Calculated properties

Crystal  Space group  System  measured  Functional  Remark  Result
LiEuPSe₄  Ama2  -  band gap 2.0 eV  r2SCAN0  -  calculated band-gap energy 2.78 eV
BeAlSiO4(OH)  P21/c  -  -  BEEF-vdW  -  elastic stiffness c33 299 GPa; elastic stiffness c44 103 GPa; elastic stiffness c66 76.0 GPa
Lu  P63/mmc  -  a = 3.503 Å  r2SCAN  -  cell parameter a 3.475 Å; c 5.603 Å
beta-uranyl oxide  -  -  formation enthalpy -1220.3 kJ/mol, or -3.1619 eV/atom (β, 298.15 K, solution calorimetry)  RPBE  it relaxed far from the starting structure  formation energy per atom -2.87 eV/atom
tetragonal bismuthyl iodide  P4/nmm  r2SCAN+rVV10 optimized structure  smallest direct gap 1.94 eV (298 K, optical absorption)  G0W0 from r2SCAN  -  calculated direct band gap 3.04 eV
α-chromic oxide  -  -  -  PBE+D3  the highest polar mode's  Γ-point TO mode frequency 608 cm⁻¹
rhombohedral bismuth triselenide  -  -  -  LAK  -  elastic stiffness c33 27.4 GPa; elastic stiffness c44 10.8 GPa; elastic stiffness c66 26.7 GPa
chrysoberyl (beryllium aluminum oxide)  -  at the r2SCAN geometry  band gap 9.0 eV (approximate value)  G0W0 and the Bethe-Salpeter equation, for the lowest exciton, which may be dark or indirect  -  calculated opt. band gap 9.43 eV
C15 LuFe₂  -  -  -  AM05  -  average volume per atom 14.3 Å3/atom
FeB-type YNi  -  -  volume 20.34 Å³/atom (diffraction)  PET-OMATPES (a learned potential that was trained on r2SCAN), at its own relaxed structure and not DFT's  -  average volume per atom 20.1 Å3/atom
CaF2  Fm-3m  -  highest zone-centre phonon 320 cm⁻¹ (fluorite, Raman spectroscopy)  r2SCAN-L  without LO-TO splitting  highest-frequency Γ mode without LO–TO splitting 326 cm⁻¹
cadmium telluride  -  -  a = 6.48 Å (β, cubic)  r2SCAN+D4  -  cell parameter a 6.532 Å
zinc-blende BP  F-43m  -  bulk modulus 175 GPa (polycrystal, 298 K)  revPBE+D3  -  B0 175 GPa
cubic cesium lead trichloride  Pm3̄m  -  -  r2SCAN  -  formation energy per atom -1.76 eV/atom
geikielite (magnesium metatitanate)  -  -  formation enthalpy -1572.6 kJ/mol, or -3.2598 eV/atom (geikielite, 298.15 K)  revPBE  -  formation energy per atom -2.79 eV/atom
K₃SmAs₂S₈  C2/c  -  volume 27.49 Å³/atom (220 K, diffraction)  vdW-DF-cx  -  average volume per atom 27.1 Å3/atom
Pb₇O₄(BO₃)Br₃  C2/c  -  -  AM05  -  calculated direct band gap 1.99 eV
alpha-manganese sulphate  -  -  volume 12.09 Å³/atom (diffraction)  PBE+U  -  average volume per atom 12.8 Å3/atom
Tl₂TeBr₆  P4/mnc  -  optical gap 2.06 eV (optical)  PBE0  -  calculated band-gap energy 3.48 eV
spinel Mn ferrite  Fd3̄m  -  -  HSE06  -  calculated direct band gap 1.64 eV
RhGa₃  P4₂/mnm  -  formation enthalpy -179.6 kJ/mol (powder, high-temperature direct synthesis calorimetry)  HSE06  -  formation energy per atom -0.58 eV/atom
full-Heusler Ni₂MnSn  -  -  saturation moment per atom 1.05 μB (L21, spontaneous magnetisation at 4.2 or 5 K)  rev-vdW-DF2  -  net spin moment 1.00 μB/atom
In₂BP₃O₁₂  P6₃/m  -  -  r2SCAN0  -  formation energy per atom -2.38 eV/atom
zircon-type scandium orthophosphate  -  -  -  RPBE  without LO-TO splitting  highest-frequency Γ mode without LO–TO splitting 1013 cm⁻¹
half-Heusler ZrCoSb  F4̄3m  -  a = 6.068 Å (MgAgAs type (half-Heusler))  optB86b-vdW  -  cell parameter a 6.059 Å
trirutile nickel tantalate  -  -  a = 4.7, c = 9.1 Å (trirutile)  PBE+U  -  cell parameter a 4.787 Å; c 9.189 Å
holmium manganite  P6₃cm  -  -  MS2  -  elastic stiffness c33 343 GPa; elastic stiffness c44 99.1 GPa; elastic stiffness c66 58.3 GPa
lithium yttrium fluoride  I4₁/a  -  optical gap 10.5 eV (host band transition energy)  r2SCANh  -  calculated direct band gap 10.04 eV
chromium tetraphosphide  C2/c  -  -  rev-vdW-DF2  -  average volume per atom 14.9 Å3/atom
rutile ruthenium oxide  -  -  -  r2SCAN  -  spin moment at the Ru site 0.75 μ_B
cadmium silicon phosphide  I4̄2d  -  -  LDA  -  highest zone-center phonon frequency with LO-TO splitting 503 cm⁻¹
InBr  Cmcm  -  band gap 2.13 eV (single crystal, 2 K, wavelength-modulated absorption)  r2SCANh  -  calculated band-gap energy 1.77 eV